{"formula": "orthorhombic Ti3Sn", "xc": "r2SCAN", "density [g/cm³]": 6.108, "mean distance to the nearest neighbour [Å]": 2.877, "lattice constant a [Å]": 5.974, "lattice constant b [Å]": 10.06, "lattice constant c [Å]": 4.746, "mean distance from the Sn site to its 12 nearest neighbours [Å]": 2.939, "experiment": "a = 5.87, b = 10.37, c = 4.76 Å (93 K, powder X-ray diffraction, on the paper's own axes); Ti3Sn (P63/mmc): density = 6 g/cm³"}
{"formula": "monoclinic Cd2Sb2O7", "sg": "C2/m, monoclinic", "xc": "PBEsol", "density [g/cm³]": 5.609, "mean distance to the nearest neighbour [Å]": 1.962, "lattice constant a [Å]": 6.618, "lattice constant b [Å]": 9.725, "lattice constant c [Å]": 5.391, "β of the conventional cell [°]": 97.98}
{"formula": "orthorhombic SrClI", "sg": "Pnma, orthorhombic", "xc": "r2SCAN+rVV10", "density [g/cm³]": 4.528, "mean distance to the nearest neighbour [Å]": 3.148, "lattice constant a [Å]": 8.227, "lattice constant b [Å]": 4.716, "lattice constant c [Å]": 9.451, "mean distance from the Sr site to its first shell of neighbours [Å]": 2.996, "experiment": "SrClI (phase not stated): density = 4.1 g/cm³ (Eu2+-doped)"}
{"formula": "monoclinic Na4AuI2Cl", "sg": "P2/m, monoclinic", "xc": "r2SCAN", "density [g/cm³]": 4.144, "mean distance to the nearest neighbour [Å]": 3.003, "lattice constant a [Å]": 7.437, "lattice constant b [Å]": 4.350, "lattice constant c [Å]": 7.607, "β of the conventional cell [°]": 109.7}
{"formula": "orthorhombic RbAgH2Cl4", "sg": "I222, orthorhombic", "xc": "r2SCAN", "density [g/cm³]": 2.927, "mean distance to the nearest neighbour [Å]": 1.916, "lattice constant a [Å]": 5.991, "lattice constant b [Å]": 7.611, "lattice constant c [Å]": 8.388, "mean distance from the Cl site to its first shell of neighbours [Å]": 1.559}
{"formula": "monoclinic ordered Mg0.75Zn0.25Cl2", "sg": "C2, monoclinic", "xc": "PBEsol", "density [g/cm³]": 2.000, "mean distance to the nearest neighbour [Å]": 2.311, "β of the conventional cell [°]": 90.06, "mean distance from Zn to its 4 nearest neighbours [Å]": 2.264, "mean distance from Mg to its 4 nearest neighbours [Å]": 2.349}
{"formula": "MgCd4S5", "sg": "I-4m2", "xc": "r2SCAN", "density [g/cm³]": 4.243, "mean distance to the nearest neighbour [Å]": 2.518, "lattice constant a [Å]": 4.130, "lattice constant c [Å]": 29.10, "mean distance from the S site to its 4 nearest neighbours [Å]": 2.527}
{"formula": "cubic MgCu2Sn", "sg": "Fm-3m, cubic", "xc": "r2SCAN", "density [g/cm³]": 7.063, "mean distance to the nearest neighbour [Å]": 2.742, "lattice constant a [Å]": 6.333, "mean distance from the Sn site to its 8 nearest neighbours [Å]": 2.742}
{"formula": "rhombohedral Fe2Ni2Al", "sg": "R-3m, rhombohedral", "xc": "r2SCAN", "density [g/cm³]": 7.321, "mean distance to the nearest neighbour [Å]": 2.448, "lattice constant a [Å]": 3.990, "lattice constant c [Å]": 12.64, "mean distance from the Ni site to its 8 nearest neighbours [Å]": 2.466}
{"formula": "orthorhombic ordered HgS0.8Se0.2", "sg": "Imm2, orthorhombic", "xc": "r2SCAN", "density [g/cm³]": 7.526, "mean distance to the nearest neighbour [Å]": 2.571, "lattice constant a [Å]": 4.226, "lattice constant b [Å]": 21.14, "lattice constant c [Å]": 5.977, "mean distance from the Hg site to its 4 nearest neighbours [Å]": 2.590}
{"formula": "rhombohedral Sr2Ir3Ge", "sg": "R-3m, rhombohedral", "xc": "PBEsol", "density [g/cm³]": 12.25, "mean distance to the nearest neighbour [Å]": 2.775, "lattice constant a [Å]": 5.569, "lattice constant c [Å]": 12.48, "mean distance from the Ir site to its 12 nearest neighbours [Å]": 2.940}
{"formula": "MnWPt10", "sg": "C2/m", "xc": "r2SCAN", "remark": "not the ground state", "density [g/cm³]": 19.93, "mean distance to the nearest neighbour [Å]": 2.720, "lattice constant a [Å]": 7.833, "lattice constant b [Å]": 7.931, "lattice constant c [Å]": 6.189, "β of the conventional cell [°]": 108.4}
{"formula": "orthorhombic MgMn2Se2Te", "sg": "Imm2, orthorhombic", "xc": "HSE06", "remark": "not the ground state", "density [g/cm³]": 4.082, "mean distance to the nearest neighbour [Å]": 2.609, "lattice constant a [Å]": 4.335, "lattice constant b [Å]": 12.95, "lattice constant c [Å]": 6.084, "mean distance from the Mn site to its 4 nearest neighbours [Å]": 2.633}
{"formula": "orthorhombic TiNi5", "sg": "Cmmm, orthorhombic", "xc": "r2SCAN", "density [g/cm³]": 8.534, "mean distance to the nearest neighbour [Å]": 2.472, "lattice constant a [Å]": 3.530, "lattice constant b [Å]": 10.56, "lattice constant c [Å]": 3.562, "mean distance from the Ni site to its 12 nearest neighbours [Å]": 2.500}
{"formula": "tetragonal ordered ZrSi0.5Ge0.5O4", "sg": "I-4, tetragonal", "xc": "PBEsol", "density [g/cm³]": 5.631, "mean distance to the nearest neighbour [Å]": 1.790, "lattice constant a [Å]": 4.805, "lattice constant c [Å]": 10.50, "mean distance from Ge to its 4 nearest neighbours [Å]": 1.772, "mean distance from Si to its 4 nearest neighbours [Å]": 1.668}
{"formula": "monoclinic Al2Ga2GeSb2Te", "sg": "C2, monoclinic", "xc": "HSE06", "density [g/cm³]": 4.720, "mean distance to the nearest neighbour [Å]": 2.542, "lattice constant a [Å]": 13.56, "lattice constant b [Å]": 6.073, "lattice constant c [Å]": 6.074, "β of the conventional cell [°]": 116.3}
{"formula": "cubic CoPd3", "sg": "Pm-3m, cubic", "xc": "r2SCAN", "remark": "doubtful", "density [g/cm³]": 11.03, "mean distance to the nearest neighbour [Å]": 2.721}
{"formula": "trigonal KGaAsH", "sg": "P3m1, trigonal", "xc": "r2SCAN", "density [g/cm³]": 3.611, "mean distance to the nearest neighbour [Å]": 2.081, "lattice constant a [Å]": 4.059, "lattice constant c [Å]": 5.955, "mean distance from the K site to its 3 nearest neighbours [Å]": 2.576}
{"formula": "orthorhombic ordered In3SbSe0.5S1.5", "sg": "Amm2, orthorhombic", "xc": "r2SCAN", "density [g/cm³]": 6.133, "mean distance to the nearest neighbour [Å]": 2.739, "lattice constant a [Å]": 5.910, "lattice constant b [Å]": 5.911, "lattice constant c [Å]": 17.17, "mean distance from Se to its 6 nearest neighbours [Å]": 2.942}
{"formula": "rhombohedral SnHfO3", "sg": "R3m, rhombohedral", "xc": "r2SCAN", "density [g/cm³]": 8.062, "mean distance to the nearest neighbour [Å]": 2.057, "lattice constant a [Å]": 5.847, "lattice constant c [Å]": 7.204, "mean distance from the Sn site to its 3 nearest neighbours [Å]": 2.228}
{"formula": "MgPtAgIn", "sg": "F-43m", "xc": "r2SCAN", "density [g/cm³]": 10.48, "mean distance to the nearest neighbour [Å]": 2.833, "lattice constant a [Å]": 6.544, "mean distance from the Ag site to its 8 nearest neighbours [Å]": 2.833}
{"formula": "rock-salt MgSe", "case": "+1.2% uniaxial strain parallel to [001]", "xc": "r2SCAN", "density [g/cm³]": 4.178, "mean distance to the nearest neighbour [Å]": 2.724, "shortest distance from Mg to its first shell of neighbours [Å]": 2.724, "longest distance from Mg to its first shell of neighbours [Å]": 2.765, "mean transverse strain [%]": -0.269, "experiment": "unstrained MgSe (rock salt, Fm-3m): density = 4.21 g/cm³"}
{"formula": "monoclinic ordered Al1.5Ga0.5S2Te", "sg": "Cm, monoclinic", "xc": "r2SCAN", "density [g/cm³]": 3.432, "lattice constant a [Å]": 12.42, "lattice constant b [Å]": 7.117, "lattice constant c [Å]": 7.120, "β of the conventional cell [°]": 124.8, "mean distance from Ga to its 4 nearest neighbours [Å]": 2.394}
{"formula": "LiPd2Au9", "sg": "P-3m1", "xc": "r2SCAN", "density [g/cm³]": 16.50, "mean distance to the nearest neighbour [Å]": 2.848, "lattice constant a [Å]": 5.713, "lattice constant c [Å]": 7.095, "mean distance from the Au site to its 12 nearest neighbours [Å]": 2.870}
{"formula": "tetragonal PtNi2Al", "sg": "I-4m2, tetragonal", "xc": "r2SCAN", "density [g/cm³]": 11.36, "mean distance to the nearest neighbour [Å]": 2.576, "lattice constant a [Å]": 3.743, "lattice constant c [Å]": 7.080, "mean distance from the Al site to its 12 nearest neighbours [Å]": 2.600}
{"formula": "cubic ordered Ga0.75Al0.25", "sg": "Pm-3m, cubic", "xc": "r2SCAN", "density [g/cm³]": 5.744, "mean distance to the nearest neighbour [Å]": 2.890, "lattice constant a [Å]": 4.087, "mean distance from the Ga site to its 12 nearest neighbours [Å]": 2.890}
{"formula": "cubic Mg6TiO8", "sg": "Fm-3m, cubic", "case": "-0.75% uniaxial strain parallel to [001]", "xc": "HSE06", "density [g/cm³]": 3.588, "mean distance to the nearest neighbour [Å]": 2.023, "shortest distance from O to its first shell of neighbours [Å]": 1.940, "longest distance from O to its first shell of neighbours [Å]": 2.116, "mean transverse strain [%]": 0.204}
{"formula": "tetragonal MgAg2GeS4", "sg": "I-4, tetragonal", "xc": "r2SCAN", "density [g/cm³]": 4.091, "mean distance to the nearest neighbour [Å]": 2.339, "lattice constant a [Å]": 5.753, "lattice constant c [Å]": 10.81, "mean distance from the S site to its 2 nearest neighbours [Å]": 2.337}
{"formula": "orthorhombic YTiB4", "sg": "Pmmm, orthorhombic", "case": "(1,1) superlattice", "xc": "r2SCAN", "density [g/cm³]": 4.811, "mean distance to the nearest neighbour [Å]": 2.017, "lattice constant a [Å]": 3.152, "lattice constant b [Å]": 3.538, "lattice constant c [Å]": 5.571, "mean distance from Y to its 12 nearest neighbours [Å]": 2.604}
{"formula": "RbNa2AgSO", "sg": "Pmn21", "xc": "r2SCAN", "density [g/cm³]": 3.301, "mean distance to the nearest neighbour [Å]": 2.342, "lattice constant a [Å]": 4.296, "lattice constant b [Å]": 6.212, "lattice constant c [Å]": 10.83, "mean distance from O to its 4 nearest neighbours [Å]": 2.253}
{"formula": "tetragonal Ni5GeAl", "sg": "P4/mmm, tetragonal", "xc": "r2SCAN", "density [g/cm³]": 7.767, "mean distance to the nearest neighbour [Å]": 2.396, "lattice constant a [Å]": 3.650, "lattice constant c [Å]": 6.306, "mean distance from the Al site to its 8 nearest neighbours [Å]": 2.373}
{"formula": "orthorhombic SeO3", "sg": "Pnna, orthorhombic", "xc": "r2SCAN", "density [g/cm³]": 5.047, "mean distance to the nearest neighbour [Å]": 1.784, "lattice constant a [Å]": 4.713, "lattice constant b [Å]": 4.533, "lattice constant c [Å]": 7.821, "mean distance from the Se site to its 6 nearest neighbours [Å]": 1.817, "experiment": "SeO3 (P-421c): density = 3.44 g/cm³"}